DFT results

MgCd2Te3 [No. 36] | r²SCAN | theoretical minimum direct energy gap 1.778 eV
(110) RaSrCdSb2 surface [No. 36], t_film = 9.4 Å | WC (remark: doubtful: it includes the strain energy of another functional's geometry) | γ_surf 0.7 J m-2
KIO2F2 (potassium difluorodioxoiodate) [No. 29] | SevenNet-l3i5 (machine-learned potential) | V/N 19 Å³ per atom [observed: volume 17.53 Å³/atom (diffraction)]
SrYPb6 [Fm-3m], Ga substituting for Pb, 1 in 24 | GGA-PBEsol | density of electronic states g(E) within roughly 0.4 eV on either side of the Fermi level 0.428 states/eV per atom
TaNbRu5Co [No. 123], neutral V_Ru (next to 4 Nb and 8 Ru), 32 atoms/cell | mBEEF | density of electronic states g(E) within roughly 0.4 eV on either side of the Fermi level 1.033 states/eV per atom
Au2Cu [No. 139] | MACE-MPA-0 (machine-learned potential) | V/N 16 Å³ per atom
PdNi5Te3Se5 [No. 8] | GGA-PBEsol | V/N 19 Å³ per atom
Ca3AgGa3Sn2 [No. 189] | GGA-PBEsol | elastic tensor component C33 106.9 GPa | elastic tensor component C44 41.86 GPa | Poisson's ratio (Hill) 0.235 | polycrystalline P-wave velocity 4.275 km s⁻¹ | polycrystalline transverse sound velocity 2.515 km s⁻¹ | θD from the mean sound velocity 292.4 K
InVO4 [Cmcm], Pd substituting for V, 1 in 6 | r2SCANh | theoretical maximum gap around the Fermi energy 1.630 eV | theoretical E_gap (HOMO-LUMO) 1.630 eV | total spin moment per cell 1 μB | largest single-site spin moment (m_max) 0.380 μB
(110) half-Heusler ScNiBi surface, t_film = 8.7 Å | r²SCAN | EA 3.6 eV
CaRh6As4 [No. 187], Ge_As (9-fold site), 1/12 substitution | HSE03 | density of electronic states g(E) within roughly 0.4 eV on either side of the Fermi level 0.369 states/eV per atom
Ta2NbIn2Se6 [R32] | MACE-MPA-0 (machine-learned potential) | elastic tensor component C44 9.58 GPa | Poisson's ratio (Hill) 0.285 | polycrystalline P-wave velocity 3.112 km s⁻¹ | polycrystalline transverse sound velocity 1.706 km s⁻¹ | θD from the mean sound velocity 195.5 K
Co2Pt2Ni4SiGe3 [I4mm] | SOGGA | density of electronic states g(E) within roughly 0.4 eV on either side of the Fermi level 0.781 states/eV per atom
K2Pb2AsSb [P3m1], (11-20) surface, 8.8 Å film | HISS | EA 2.4 eV
(100) zircon-type bismuth vanadium tetraoxide surface, t_film = 7.3 Å | r2SCAN+D3(BJ)-ATM | EA 4.2 eV
(100) BaSnNb2O8 surface [No. 12], t_film = 9.0 Å | vdW-DF3-opt2 | IP 6.2 eV
Zr5Ni2 [No. 15] | GGA-PBEsol | density of electronic states g(E) within roughly 0.4 eV on either side of the Fermi level 1.184 states/eV per atom | shear modulus (VRH average) 25.31 GPa | VRH-averaged elastic modulus E 70.47 GPa | Poisson's ratio (Hill) 0.392 | polycrystalline P-wave velocity 4.477 km s⁻¹ | polycrystalline transverse sound velocity 1.887 km s⁻¹
(11-20) Ac2S2Te surface [No. 164], t_film = 7.3 Å | r²SCAN | IP 4.2 eV
MoCo3 [No. 139], Fe_Co (site 1 of 2), with 4.17% iron | GGA-PBEsol | density of electronic states g(E) within roughly 0.4 eV on either side of the Fermi level 1.135 states/eV per atom | electron spin polarization in an energy window around EF -14.15 % | total spin moment per cell 13.67 μB | largest single-site spin moment (m_max) 1.758 μB
(10-11) ScPt3Ga3 surface [No. 148], t_film = 11.0 Å | LDA | workfunction 4.6 eV
SnGe9 [No. 119], Si_Sn, 1/5 substitution | PET-OMat-S (machine-learned potential) | substitution energy E_sub -0.1 eV
Sc4PtCu2Ga [No. 166] | GGA-PBEsol | lowest optical-branch frequency at the BZ center (negative for an imaginary mode) 63.05 cm⁻¹
La2Ni4AgP3 [P-4m2], neutral La vacancy, 30-atom cell, from the pure elements | SevenNet-0 (machine-learned potential) | ΔEf 3.6 eV
(11-20) TaNb2VN4 surface [No. 156], t_film = 7.2 Å | r²SCAN (remark: doubtful) | γ_surf 3.0 J m-2